Benchmark for C10H18MgN12O6 (P-1)

Volume. Calculations give 8.89 Å³/atom with r²SCAN+rVV10. In the lab it is 9.93 Å³/atom (100 K, diffraction).